First-principles data

Ru3As7P5 in P1, +1% uniaxial strain along [010] / r²SCAN / wavenumber of the lowest-lying optical phonon at the Brillouin zone centre (negative if imaginary): 124.9 1/cm
PdLiKCl6 in P312, #149 / PBEsol / wavenumber of the lowest-lying optical phonon at the Brillouin zone centre (negative if imaginary): 37.57 1/cm / average electronic part of the relative permittivity: 3.588 / direction-averaged n(0): 1.894
rhombohedral WS2 / r2SCAN+D3(BJ) / wavenumber of the lowest-lying optical phonon at the Brillouin zone centre (negative if imaginary): 299.8 1/cm / κ_l,avg (300 K): 131.1 W m-1 K-1 / 300 K lattice thermal conductivity (LTC) transverse to the c axis: 194.9 W m-1 K-1 / lattice thermal conductivity (κ_xx + κ_yy + κ_zz)/3 at 300 K with one isotope per element: 181.1 W m-1 K-1 [experiment: WS2 (P63/mmc): thermal conductivity 53 W/(m K) (bilayer), thermal conductivity 124 W/(m K) (in the basal plane, 295 K)]
TaZr4ScSi4 in P4/m, #83 / PET-OMat-S (machine-learned potential) / wavenumber of the lowest-lying optical phonon at the Brillouin zone centre (negative if imaginary): 113.2 1/cm
Ru2ZrHfSb2 in P-4m2, #115, [110] axis strained uniaxially by +2.4% / MACE-MPA-0 (machine-learned potential) / wavenumber of the lowest-lying optical phonon at the Brillouin zone centre (negative if imaginary): 91.29 1/cm
FeRh2In in P4/mmm, -4.5% uniaxial strain along [100], other dimensions held / HSE06 / wavenumber of the lowest-lying optical phonon at the Brillouin zone centre (negative if imaginary): 143.9 1/cm
Ni2Al3 in Immm, #71, biaxially strained by +2% in the (100) plane / PET-MAD-S 1.6 (machine-learned potential) / wavenumber of the lowest-lying optical phonon at the Brillouin zone centre (negative if imaginary): 83.69 1/cm
ordered Ge0.25Sn0.75 in I-42d, #122 / LDA / wavenumber of the lowest-lying optical phonon at the Brillouin zone centre (negative if imaginary): 47.85 1/cm
SrSeO4 in I41/a, -0.75% biaxial strain in the (001) plane / r²SCAN / wavenumber of the lowest-lying optical phonon at the Brillouin zone centre (negative if imaginary): 103.4 1/cm / average electronic part of the relative permittivity: 2.966 / direction-averaged n(0): 1.722 / n_e − n_o: -0.013
ordered Rb2S0.5Se0.5 in P4/mmm, #123, biaxially strained by -1% in the (001) plane / r²SCAN / wavenumber of the lowest-lying optical phonon at the Brillouin zone centre (negative if imaginary): 50.62 1/cm / average electronic part of the relative permittivity: 3.052 / direction-averaged n(0): 1.747 / n_e − n_o: 0.002
1T-PdSe2 / PET-OMat-S (machine-learned potential) / wavenumber of the lowest-lying optical phonon at the Brillouin zone centre (negative if imaginary): 119.9 1/cm
Zn2Ag2Ca in I4/mmm, #139 / PBEsol / wavenumber of the lowest-lying optical phonon at the Brillouin zone centre (negative if imaginary): 89.18 1/cm